Simulation summary

| formula | symmetry | case | method | remark | result | experiment |
|---|---|---|---|---|---|---|
| A15 Nb3Si | Pm-3n | +2.4% uniaxial strain along [001] | AM05 | - | density of states within about 0.2 eV of the Fermi level 1.209 states/eV per atom | - |
| CsUAuTe3 | Cmcm | +1.2% equibiaxial strain in (010) | v2-sregTM | - | net magnetic moment 0.33 μB per atom | - |
| BiS2 | C2/m | - | r2SCAN+D3(BJ) | - | calculated smallest direct gap 1.582 eV | - |
| Sr2RuRhO6 | R-3 | - | r²SCAN | - | largest spin moment on one atom 1.844 μB | - |
| Ca2YFe3O8 | P4/mmm | - | r²SCAN | - | volume 12.2 Å³ per atom | - |
| MgLaFe2Sb2 | P-3m1 | - | PBEsol | doubtful | volume 20.0 Å³ per atom | - |
| ordered Ba0.5Sr0.5AgO4 | P1 | fixed BaSrCu2O8 cell | r²SCAN | doubtful | hole mass (harmonic mean over directions) 3.082 m_e | - |
| TlPb2F5 | I4/mmm | - | LDA | - | hole mass (harmonic mean over directions) 0.882 m_e; shear modulus (Hill average) 14.57 GPa; Young's modulus (Hill average) 39.35 GPa; elastic constant C11 114.7 GPa; elastic constant C12 59.86 GPa | - |
| HfNb2In | P4/mmm | - | AM05 | - | density of states within about 0.2 eV of the Fermi level 0.952 states/eV per atom | - |
| C18H10Cl2O2S2 | P21/c | - | r2SCAN+D3(BJ) | - | calculated band gap 1.28 eV | - |
| WSe2 | P-6m2 | - | r2SCAN+D3(BJ) | - | volume 22.4 Å³ per atom | WSe2 (P63/mmc): volume = 20.26 Å³/atom (diffraction) |
| YAlO2S | P4mm | - | LDA | - | mean electron effective mass 0.48 electron masses | - |
| Zr3Co2Ga3 | P-62m | - | PBEsol | - | volume 16.3 Å³ per atom | - |
| LaV2B2 | I4/mmm | - | HSE06 | doubtful: it includes the strain energy of another functional's geometry | formation energy -0.25 eV per atom | - |
| Zn2InPN4 | I-4 | - | HSE06 | - | calculated band gap 2.79 eV | - |
| CaLiSb2 | I4/mmm | - | PBEsol | - | lowest optical phonon at the zone centre (negative if imaginary) -68.90 cm⁻¹ | - |
| BaZnIn | P63/mmc | - | r²SCAN | - | volume 30.9 Å³ per atom | - |
| CsBaP | P4/nmm | - | MACE-MPA-0 (machine-learned potential) | - | formation energy -0.66 eV per atom | - |
| CdTe | P6422 | - | vdW-DF2 | - | formation energy -0.36 eV per atom | CdTe (F-43m): formation enthalpy = -101 kJ/mol, or -0.5234 eV/atom (metal solution calorimetry) |
| VCoSi | P-62m | - | MACE-MPA-0 (machine-learned potential) | - | formation energy -0.55 eV per atom | - |
| HgCoC4N4Se4 | I-4 | under biaxial strain of +1.6% in the (001) plane, other dimensions fixed | PBEsol | doubtful: it relaxed to a cell whose proportions differ from the given one's by over 8% | mean electron effective mass 2.39 electron masses | - |
| double perovskite Ba2MnWO6 | Fm-3m | - | r²SCAN | not the ground state | bulk modulus 137 GPa | - |
| C22F14 | P21/c | - | LDA | - | mean electron effective mass 3.43 electron masses | - |
| Sc3Cu4 | I4/mmm | - | MS-PBEl | - | density of states within about 0.2 eV of the Fermi level 0.592 states/eV per atom; spin polarisation near the Fermi level 36.14 %; largest spin moment on one atom 0.335 μB | - |